DFT results

trigonal NbW₃S₄Te₄ [P3m1, no. 156], (0001) in-plane biaxial strain of +2.4% | r²SCAN+D3(BJ) | ε_⊥ (normal to the (0001) plane) -0.911 %
monoclinic Ge₂Sb₂Se₂Te₃ [Cm, no. 8], uniaxially strained by +0.5% along [100] | r²SCAN | length of lattice vector a 13.58 angstrom | cell parameter along the b axis 5.910 angstrom | lattice parameter c 9.655 angstrom | theoretical density 5.604 g cm⁻³ | mean NN distance 2.713 angstrom | shortest Sb–neighbor distance in the first coordination shell 2.710 angstrom
monoclinic ordered W₀.₂₅Mo₀.₇₅O₃ [Pm, no. 6], (001) in-plane biaxial strain of +1% | PBE0 | calculated band gap 3.5 eV
rhombohedral CuAl [R-3m, no. 166] | EAM (force field) | volume 13 Å3/atom; vs measured: CuAl (C2/m): volume = 14.03 Å³/atom (diffraction)
tetragonal BiBa₂ScO₆ [P4/mmm, no. 123], ordered, space group P4/mmm, 67% unlike pairs | MACE-MPA-0 (machine-learned potential) | volume 15 Å3/atom
Au2MnSn [Fm-3m] | GGA-PBEsol | theoretical density 13.14 g cm⁻³ | mean NN distance 2.856 angstrom | length of lattice vector a 6.596 angstrom | ⟨d_NN⟩ (Mn site, 8-fold coordination) 2.856 angstrom
monoclinic ordered Ta₀.₄Nb₀.₆As [C2/m, no. 12] | r²SCAN | theoretical density 8.957 g cm⁻³ | mean NN distance 2.596 angstrom | length of lattice vector a 12.61 angstrom | cell parameter along the b axis 3.429 angstrom | lattice parameter c 9.404 angstrom | interaxial angle β in the conventional cell 112.2 °
monoclinic ordered Hf₀.₅Ti₀.₅NbN₂ [P2/m, no. 10] | PET-OMat-S (machine-learned potential) | lowest zone-centre optic mode frequency (negative when imaginary) -187.0 1/cm
trigonal VTiZrN₃ [P3m1, no. 156], uniaxially strained by -1.6% along [1-100] | PET-OMAD-S (machine-learned potential) | volume 10 Å3/atom
MgGeO2 [P4/nmm] | GGA-PBE | calculated band gap 0.8 eV
cubic SnCoFeMn [F-43m, no. 216] | r²SCAN | DOS within ~0.2 eV of E_F 1.039 states/eV per atom | mean Fermi speed 2.649 10⁵ m/s | spin polarization near the Fermi level -51.60 % | maximum local spin moment 3.138 μ_B
B2 ruthenium monoaluminide, uniaxially strained by -1% along [111] | GGA-PBE (remark: without LO-TO splitting) | maximum zone-center phonon frequency (no LO-TO splitting) 324 1/cm
CsSrBr3 [P1] | GGA-PBE | length of lattice vector a 6.026 angstrom | cell parameter along the b axis 6.026 angstrom | lattice parameter c 6.027 angstrom | theoretical density 3.492 g cm⁻³ | mean NN distance 3.242 angstrom | shortest Sr–neighbor distance in the first coordination shell 3.010 angstrom
trigonal CuGaS₂ (copper thiogallate) [P3m1, no. 156], (0001) in-plane biaxial strain of +2% | GGA-PBEsol | length of lattice vector a 3.825 angstrom | lattice parameter c 6.094 angstrom | theoretical density 4.245 g cm⁻³ | longest S bond length in the first coordination shell 2.421 angstrom | ε_⊥ (normal to the (0001) plane) -1.186 %; vs measured: unstrained CuGaS2 (gallite, I-42d): density = 4.4 g/cm³ (calculated from lattice constants, X-ray cell)
rhombohedral ordered LiIn₀.₇₅Ga₀.₂₅Se₂ [R3m, no. 160], (0001) in-plane biaxial strain of -0.5% | GGA-PBE | strain energy per atom 0.381 meV atom⁻¹ | mean in-plane stress (negative in compression) -0.383 GPa
cubic Ca₃NAs | PBE+D3 | volume 21 Å3/atom; vs measured: Ca3NAs (Pnma): volume = 21.54 Å³/atom (diffraction)
cubic LiAlH₄ (lithium alanate) [P-43m, no. 215], (110) in-plane biaxial strain of -0.75% | GGA-PBEsol | strain energy per atom 0.161 meV atom⁻¹ | mean in-plane stress (negative in compression) -0.195 GPa
triclinic ordered In₀.₂₅Ga₀.₂₅Al₀.₅Sb [P1, no. 1], ordered, space group P1, 50% unlike pairs | r²SCAN | volume 31 Å3/atom
anatase hafnium(IV) oxide [I4₁/amd, no. 141] | r²SCAN (remark: doubtful) | energy relative to the fluorite phase -53.95 meV atom⁻¹
rhombohedral BiTe (bismuth monotelluride) [R-3m, no. 166] | PBE+D3(BJ) | theoretical density 8.727 g cm⁻³ | mean NN distance 3.203 angstrom | length of lattice vector a 4.805 angstrom | lattice parameter c 9.609 angstrom | closest interatomic contact involving bismuth 3.203 angstrom; vs measured: BiTe (tsumoite, P-3m1): density = 8.23 g/cm³ (calculated from X-ray cell)
wurtzite indium mononitride, ε_biax = +3% in the (0001) plane, all other strains zero | GGA-PBEsol | strain energy per atom 24.97 meV atom⁻¹ | mean in-plane stress (negative in compression) 8.476 GPa
trigonal ordered W₀.₅Mo₀.₅Se₁.₇₅Te₀.₂₅ [P3m1, no. 156], (0001) in-plane biaxial strain of -4.5% | PET-MAD-S 1.6+D3(BJ) (machine-learned potential) | volume 20 Å3/atom
AlPO4 [P63mc], -2.4% biaxial strain in the (0001) plane | PBE+D4 | volume 17 Å3/atom; vs measured: unstrained AlPO4 (P3221): volume = 12.88 Å³/atom (298 K, diffraction)
MoS₂ (moly disulfide), 2D slab, in the unit cell of MoSe₂ | GGA-PBE | electron affinity 4.9 eV